Simulation summary

crystal; symmetry; case; theory; remark; result; lab value
YGaN2; P3m1; (0001) plane strained biaxially by -2.4%; DFT (PBE); -; mean atomic volume 15 Å3/atom; -
zinc blende Si0.5Ge0.5; F-43m; -; HSE03; -; calculated bandgap 1.0 eV; Si0.5Ge0.5 (alloy, amorphous): optical gap = 1.43 eV (film, hydrogenated a-Si,Ge:H, about 50 at.% Ge, magnetron sputtered, Tauc plot)
NiFe; C2/m; (100) plane strained biaxially by +0.75%; PET-OMat-S (machine-learned potential); -; mean atomic volume 11 Å3/atom; unstrained NiFe (P4/mmm): volume = 11.49 Å³/atom (diffraction)
AlBAs2; P-62m; -; rev-vdW-DF2; doubtful; length of lattice vector c 6.441 Å; -